DFT results

Li6CdZn (R-3m, no. 166), -3.6% biaxial strain in the (0001) plane by TPSS → computed VBM–CBM gap 0.00 eV
FeCoNi2 (R3m) by MACE-MPA-0 (machine-learned potential) → second-order elastic constant C11 328.3 GPa, second-order elastic constant C12 147.4 GPa, second-order elastic constant C13 88.99 GPa, second-order elastic constant C33 375.6 GPa, second-order elastic constant C44 40.01 GPa
YBi2O4Cl (P4/mmm, no. 123) by PBE → electron band mass 0.26 m0
HfZr2TiN4 (Cccm, no. 66) by optB88-vdW (remark: doubtful: it includes the strain energy of another functional's geometry) → configurational energy (I4/mmm ordering taken as zero) -7.737 meV per atom
BaPbZr2O6 (Cm, no. 8) by HSE06@PBE → computed VBM–CBM gap 5.06 eV
TiW (Cmmm) by PW91 → N(E) within ~0.2 eV of EF 1.417 states/eV per atom, average Fermi velocity 3.999 10⁵ m/s
titanium mononitride, +1.2% biaxial strain in the (001) plane by MEAM (force field) → energy difference ΔE with respect to the unstrained lattice 5.698 meV per atom, average in-plane stress (tensile positive) 7.699 GPa
GaAl2BN4 (P3m1) by PBEsol → orientationally averaged effective hole mass (harmonic average) 0.776 m0
Hf5CN4 (I4/m) by MACE-MPA-0 (machine-learned potential) (remark: without LO-TO splitting) → top zone-centre optical mode 545 1/cm
Sn4C3Ge (Pmm2, no. 25) by PET-OMat-S (machine-learned potential) (remark: doubtful: it includes the strain energy of another functional's geometry) → heat of formation 0.84 eV/atom
In3PAsSb (Pm, no. 6) by MACE-MPA-0 (machine-learned potential) → elastic-constant Debye temperature TD 207.4 K
TiNiTl (P-62m, no. 189) by PBEsol → volume 15.9 Å³ per atom
diiron silicide (P6_3/mmc, no. 194) by MACE-MPA-0 (machine-learned potential) → heat of formation -0.31 eV/atom [measured: Fe2Si (phase not stated): formation enthalpy -77.9 kJ/mol, or -0.269 eV/atom]
cadmium(II) telluride, on the lattice of HgTe by PBE+D3(BJ) → computed VBM–CBM gap 0.68 eV [measured: unstrained CdTe (F-43m): band gap 1.44 eV]
Mn3Co2Al3 (P-6m2, no. 187) by PBEsol → magnetic moment per atom 1.30 μB per atom
SrPbTi2O6 (Pmm2) by PBE → static dielectric constant κ 25.6 [measured: SrPbTi2O6 (alloy, P4mm): static permittivity 813 (298 K, dielectric measurement at 100 Hz)]